Simulation summary

When LiTlCl2 (Cmcm) (+3% biaxial strain in the (010) plane) is calculated with DFT-PBEsol (remark: without LO-TO splitting), the highest optical phonon frequency at Γ is 350 1/cm. When ordered Rb2Se0.5Te0.5 (R-3m) is calculated with DFT (LDA) (remark: without LO-TO splitting), the highest optical phonon frequency at Γ is 116 1/cm. We ran DFT-HSE06 on Cr2MnTa (F-43m) (ε_biax = -1.2% in the (111) plane) (remark: without LO-TO splitting) and found that its highest optical phonon frequency at Γ is 316 1/cm. Experiment gives unstrained Ge3N4 (Fd-3m) a highest zone-centre phonon of 856 cm⁻¹ (powder, Raman spectroscopy). We ran DFT-PBEsol on gamma-Ge3N4 (Fd-3m) (-2% uniaxial deformation along [001]) (remark: without LO-TO splitting) and found that its highest optical phonon frequency at Γ is 836 1/cm. When AgBiGa2Te2 (I-4m2) is calculated with DFT-r2SCAN (remark: without LO-TO splitting), the highest optical phonon frequency at Γ is 212 1/cm. When AlIn2Y (P4/mmm) is calculated with DFT-HSE06 (remark: without LO-TO splitting), the highest optical phonon frequency at Γ is 229 1/cm. When Ba2Ga2O5 (Imma) is calculated with DFT-r2SCAN (remark: without LO-TO splitting), the highest optical phonon frequency at Γ is 867 1/cm. We ran SevenNet-0 (machine-learned potential) on F6RhZn (R-3) (ε_biax = +0.8% in the (0001) plane) (remark: without LO-TO splitting) and found that its highest optical phonon frequency at Γ is 583 1/cm.